First-principles data

We ran optB88-vdW on Hf3S2Se2Te2 (P3m1) (remark: without LO-TO splitting) and found that its highest Γ-point phonon frequency is 286 1/cm.
When Sn4Ca4SrBa3 (Pm) is calculated with HSE06 hybrid DFT, the mean interatomic distance between barium and its 16 nearest neighbouring atoms is 4.092 Å and the mean interatomic distance between strontium and its 16 nearest neighbouring atoms is 4.068 Å.
We ran r2SCAN meta-GGA on Zn2Cd2MgS5 (Imm2) (-0.5% biaxial strain in the (001) plane) and found that its volume is 22.3 A^3/atom.
We ran HSE06 hybrid DFT on Ti3TaMoAl (I4/mmm) and found that its calculated VBM–CBM gap is 0.00 eV.
We ran DFT (PBEsol) on AlTl2LiF6 (Fm-3m) and found that its lowest zone-centre optic mode frequency (negative when imaginary) is 61.89 1/cm, its ⟨ε_∞⟩ is 3.170, its zero-frequency electronic refractive index (directional average) is 1.780 and its optical birefringence (extraordinary minus ordinary) is 0.000.
We ran PET-OMAD-S (machine-learned potential) on Sn2AgSc (P4/mmm) and found that its elastic constant C44 is 26.30 GPa, its Poisson's ratio (Hill) is 0.340, its longitudinal sound velocity v_l (polycrystalline) is 3.833 km/s, its transverse sound velocity v_t of the polycrystalline aggregate is 1.885 km/s and its Debye temperature from elastic constants is 229.2 K.
We ran HSE06 hybrid DFT on Ga4PN3 (R3m) and found that its density of states within about 0.2 eV of the Fermi energy is 0.039 states/eV per atom.
When Ru3Ta2Ti (P4/mmm) is calculated with PET-OMAD-S (machine-learned potential), the elastic constant C44 is 87.95 GPa, the Poisson's ratio (Hill) is 0.362, the longitudinal sound velocity v_l (polycrystalline) is 5.062 km/s, the transverse sound velocity v_t of the polycrystalline aggregate is 2.352 km/s and the Debye temperature from elastic constants is 319.8 K.
When PbInI2Br (Cm) is calculated with r2SCAN meta-GGA, the effective mass of electrons is 0.47 m_0.
When ordered Ge0.25Si0.75 (R3m) (+1.6% biaxial strain in the (0001) plane, other dimensions held) is calculated with Tersoff (force field), the strain energy E_s is 7.330 meV/atom and the average of the two in-plane principal stresses (tension taken as positive) is 3.439 GPa.
We ran DFT-LDA on lithium niobite (NbLiO2) and found that its volume is 9.1 A^3/atom. Measurements on it find a volume of 9.66 Å³/atom (diffraction).
When MgAg2GeTe4 (I-4) is calculated with r2SCAN meta-GGA, the orientationally averaged effective hole mass (harmonic average) is 0.222 m_0, the arithmetic mean of the Voigt and Reuss shear moduli is 13.87 GPa, the Hill-averaged Young's modulus is 37.47 GPa, the elastic constant C11 is 53.56 GPa and the elastic constant C12 is 35.12 GPa.
When Al2Ga2As2PSb (P2) is calculated with DFT-LDA, the enthalpy of formation is -0.34 eV per atom.
We ran PET-MAD-S 1.6+D3(BJ) (machine-learned potential) on In5NP2As2 (R3m) (at 1 GPa) and found that its volume is 23.9 A^3/atom.
When AgHSe (Aem2) (+3% biaxial strain in the (100) plane) is calculated with r2SCAN+D3(BJ), the volume is 20.6 A^3/atom.
When Pt5V (Cmmm) is calculated with r2SCAN meta-GGA, the magnetic moment is 0.21 Bohr magnetons per atom.
We ran DFT (PBEsol) on CuSc6P2 (P-62m) and found that its lowest zone-centre optic mode frequency (negative when imaginary) is 99.80 1/cm.
We ran PET-OMAD-S (machine-learned potential) on BeCaSe2 (Cm) and found that its enthalpy of formation is -1.22 eV per atom.
When TaHfN2 (I4_1/amd) is calculated with DFT (PBEsol), the density of states within about 0.2 eV of the Fermi energy is 0.372 states/eV per atom.
We ran PET-OMat-S (machine-learned potential) on Sn4HgCd3S4 (Cm) (remark: doubtful: the cells may differ in a second way, such as a distortion that only some of them made, so their differences needn't come from the stated change) and found that its volume is 26.4 A^3/atom.
When Cu3N (P6_322) (on the lattice of Ni3N) is calculated with PBEsol+SOC, the density of states within about 0.2 eV of the Fermi energy is 0.367 states/eV per atom.
We ran DFT (PBEsol) on Li3P (Pm-3n) and found that its volume is 13.1 A^3/atom. Experiment gives Li3P (P63/mmc) a volume of 14.63 Å³/atom (167 K, diffraction).
We ran SOGGA on MnGa (P213) (at 10 GPa) and found that its magnetic moment is 0.84 Bohr magnetons per atom.
We ran HSE06 hybrid DFT on Mn3HfP2 (I4mm) (remark: doubtful) and found that its lowest zone-centre optic mode frequency (negative when imaginary) is 110.1 1/cm.